MACE-MPA-0 (machine-learned potential) predicts that Zr2V3C2N3 [I4mm] (remark: without LO-TO splitting) has a highest-frequency Γ mode without LO–TO splitting of 675 cm-1.
PET-OMAD-S (machine-learned potential) gives GaP [F-43m] (cell parameters taken from InP) (remark: without LO-TO splitting) a highest-frequency Γ mode without LO–TO splitting of 259 cm-1. Experiment gives unstrained GaP (zinc blende, F-43m) a highest zone-centre phonon of 367 cm⁻¹ (Raman spectroscopy).
PET-OMAD-S (machine-learned potential) gives ordered Al0.25Ga0.75P [P-43m] ((001) biaxial strain, ε∥ = +3%, ε⊥ = 0) (remark: without LO-TO splitting) a highest-frequency Γ mode without LO–TO splitting of 387 cm-1.
MACE-MPA-0 (machine-learned potential) predicts that Ta5Cr5N12 [P321] (remark: without LO-TO splitting) has a highest-frequency Γ mode without LO–TO splitting of 581 cm-1.
rev-vdW-DF2 predicts that GePbC2 [P3m1] (remark: without LO-TO splitting) has a highest-frequency Γ mode without LO–TO splitting of 602 cm-1.
GGA-PBEsol gives GaAlP2 [P3m1] (at 4 GPa) (remark: without LO-TO splitting) a highest-frequency Γ mode without LO–TO splitting of 467 cm-1.
MACE-MPA-0 (machine-learned potential) gives Pd3Ag [I4/mmm] (remark: without LO-TO splitting) a highest-frequency Γ mode without LO–TO splitting of 180 cm-1.
RPBE gives ordered TiSi0.5Ge0.5 [C2/m] ((001) plane strained biaxially by +2.4%) (remark: without LO-TO splitting) a highest-frequency Γ mode without LO–TO splitting of 360 cm-1.